Crystal	Symmetry	Case	Method	Volume per atom [A^3/atom]	observed
orthorhombic ordered Hf0.25Zr0.5Ti0.25N	Pmm2, orthorhombic	ordered, space group Pmm2, 62% unlike pairs	PBE	11	-
fluorite-type lutetium dihydride	Fm-3m, cubic	-3% equibiaxial strain in (001)	PBEsol+D3(BJ)	10	unstrained LuH2 (Fm-3m): volume = 10.62 Å³/atom (diffraction)
PtNi3AuZn3	P-4m2	+1.6% biaxial strain in the (100) plane	PET-OMat-S (machine-learned potential)	13	-
rhombohedral silver bromide (Ag2Br3)	R-3c, rhombohedral	-	PET-OMAD-S (machine-learned potential)	25	-
1T-SnSSe	-	-	PBE+D3(BJ)	24	-
NaCl-type strontium sulfide	-	-	rSCAN	27	volume = 27.14 Å³/atom (diffraction)
monoclinic ordered Ge0.5Si2.5N4	Pm, monoclinic	-0.8% equibiaxial strain in (010)	LDA	10	-
trigonal ordered Ge0.25Si0.75	P3m1, trigonal	+1.2% equibiaxial strain in (0001)	Tersoff (force field)	21	-
Rh3Pb2Se2	R-3m	-	r2SCAN	20	-
cubic selenium	Pm-3m, cubic	optimized from Pm-3m input geometry	PBE+D3(BJ)	22	Se (P21/c): volume = 29.25 Å³/atom (150 K, diffraction)
HfTi2NbN4	Pmm2	at 4.5 GPa	MACE-MPA-0 (machine-learned potential)	10	-
alpha-tantalum	-	pressurized to 10 GPa	PET-OMAD-S (machine-learned potential)	17	Ta (Im-3m) at ambient pressure: volume = 18.01 Å³/atom (diffraction)
monoclinic palladium nickel silicide (PdNi7Si8)	Pm, monoclinic	-1% equibiaxial strain in (010)	MACE-MPA-0 (machine-learned potential)	12	-
rhombohedral lead titanium sulfide (PbTiS3)	R3m, rhombohedral	-	LDA	20	-
alpha-diniobium carbide	Pnma, orthorhombic	-1.6% strain applied along the [010] axis	MACE-MPA-0 (machine-learned potential)	14	-
tetragonal barium lead tin oxide (BaPbSn2O6)	P4/mmm, tetragonal	+1.6% strain applied along the [110] axis	r2SCAN	14	-
monoclinic ordered Ta0.75Nb0.25NO	Cm, monoclinic	+2% equibiaxial strain in (001)	PBEsol	14	-
hexagonal Au-In compound Au3In	P-6m2, hexagonal	-	PBEsol	18	Au3In (Pmmn): volume = 17.98 Å³/atom (diffraction)
orthorhombic platinum germanide (Pt2Ge)	Pnma, orthorhombic	-	PBE	16	-
BiAlO3	R-3c	-	LDA	10	-
tetragonal tantalum hafnium carbide (TaHfC2)	P4/mmm, tetragonal	-	PET-OMat-S (machine-learned potential)	12	-
orthorhombic BaSrCoNiO5	Pmmm, orthorhombic	pressurized to 2 GPa	PET-OMat-S (machine-learned potential)	13	-
cubic PtGeAs	F-43m, cubic	-	MACE-MPA-0 (machine-learned potential)	19	-
trigonal Cu-Ga-Al compound Cu2GaAl2	P3m1, trigonal	-	PBE+D4	14	-